Calculated properties

Compound & Symmetry & Theory & Result & lab value \\
\hline
Sn & P63/mmc & PBE & average volume per atom 36.4 Å³/atom & Sn (I41/amd): volume 27.05 Å³/atom (diffraction) \\
MnZnAl4Te8 & C2 & MACE-MPA-0 (machine-learned potential) & bulk modulus K 34 GPa & - \\